C2H7O2N3 (P-1): theory against experiment

Volume
- calculated, rVV10: 7.787 Å³/atom
- calculated, r2SCAN+rVV10: 7.56 Å³/atom
- calculated, HSE06+D3: 7.759 Å³/atom
- calculated, HSE06+D3(BJ): 7.846 Å³/atom
- calculated, r2SCAN+D4: 7.681 Å³/atom
- calculated, PET-OMAD-S+D3(BJ) (machine-learned potential): 7.556 Å³/atom
- calculated, SevenNet-l3i5+D3(BJ) (machine-learned potential): 7.88 Å³/atom
- calculated, r2SCAN+D3(BJ): 7.646 Å³/atom
- calculated, PET-OMat-S+D3(BJ) (machine-learned potential): 7.906 Å³/atom
- calculated, MACE-MPA-0+D3(BJ) (machine-learned potential): 8.662 Å³/atom
- expt.: 7.98 Å³/atom (293 K, diffraction)